[rigid-ion Morse (force field)] reidite (ZrSiO4), under 4 GPa: volume = 9.8 Å³ per atom [lab value: ZrSiO4 (I41/a) at ambient pressure: volume 9.81 Å³/atom (diffraction)]
[PET-OMat-S (machine-learned potential)] FeIr4Ni4 in I4/mmm: volume = 12.7 Å³ per atom